Within PBE+D3(BJ), orthorhombic VOF$_{3}$ [Pnc2] (under biaxial strain of +1.5% in the (100) plane, other dimensions fixed) is found to have a mean distance to the closest neighbouring atom of 1.778 Å, a minimum first-shell coordination distance d$_{min}$ of F of 1.722 Å and a largest F–ligand distance in the first coordination shell of 1.915 Å. cubic Cr$_{4}$Co$_{2}$B [Fd-3m] was studied in GGA-PBE, where its total magnetic moment per atom equals 0.20 μ_B/atom. Within LDA, Sc2Ge2Se5 [P-3m1] is found to have a volume of 22.0 Å³ per atom. Within GGA-PBE, a two-dimensional structure of InBr is found to have a CBM depth below vacuum of 2.65 eV. Within LDA, monoclinic FeCo$_{2}$Ni$_{3}$ [P2/m] (+1% equibiaxial strain in (001)) is found to have a DOS within ~0.2 eV of E$_{F}$ of 1.099 states/eV per atom, an electron spin polarization in an energy window around E$_{F}$ of -61.66 %, a largest atomic spin magnetic moment of 2.422 μ_B, a strain energy of 3.204 meV/atom and a direction-averaged in-plane stress σ$_{ip}$ (positive for tension) of 5.090 GPa. Within rev-vdW-DF2, trigonal Ge$_{2}$SiC [P3m1] (P = 0.5 GPa) is found to have a DOS within ~0.2 eV of E$_{F}$ of 0.419 states/eV per atom and a mean Fermi velocity ⟨v$_{F}$⟩ of 6.138 10⁵ m/s. As measured, PbS0.5Se0.5 (alloy, Fm-3m) has a band gap of 0.33 eV (300 K). Within GGA-PBE, Pb2SSe [R-3m] is found to have a calculated direct band gap of 0.264 eV. Within r²SCAN+D3(BJ), monoclinic NbMo$_{3}$S$_{6}$Se$_{2}$ [Pm] is found to have a theoretical density of 5.368 g/cm3, a mean distance to the closest neighbouring atom of 2.431 Å, a unit-cell edge length a of 5.621 Å, a unit cell dimension b of 3.247 Å, a lattice constant c of 12.39 Å and a conventional-cell β of 90.11 deg. Within GGA-PBEsol, cubic AsTe [Fm-3m] (+0.5% equibiaxial strain in (001)) is found to have a volume of 25.2 Å³ per atom. orthorhombic SnGeSi$_{2}$O$_{8}$ [Imm2] (ε_[010] = +1.5%, uniaxial) was studied in AM05, where its hole conductivity effective mass (directional harmonic mean) equals 1.385 m₀, its strain energy equals 2.331 meV/atom and its stress along the uniaxial loading direction (positive for tension) equals 5.689 GPa. WMoCu5Ir [Amm2] was studied in SCAN (remark: doubtful: it includes the strain energy of another functional's geometry), where its formation enthalpy equals 0.23 eV/atom. Within GGA-PBE, Y2Sc4AlN7 [Imm2] (+2% uniaxial strain along [100]) is found to have a largest N–ligand distance in the first coordination shell of 2.409 Å and a mean transverse strain ε$_{trans}$ of -0.370 %. tetragonal Fe$_{2}$CoPd$_{5}$ [P4/mmm] was studied in GGA-PBEsol, where its largest atomic spin magnetic moment equals 3.189 μ_B. monoclinic MoSeTe [Pm] was studied in HSE06@PBE, where its calculated bandgap energy equals 1.09 eV. trigonal WMo$_{3}$N$_{4}$ [P-3m1] (+2% equibiaxial strain in (0001)) was studied in LDA, where its DOS within ~0.2 eV of E$_{F}$ equals 0.400 states/eV per atom. Within PW91, TaNb2CN2 [P-6m2] is found to have a DOS within ~0.2 eV of E$_{F}$ of 0.395 states/eV per atom.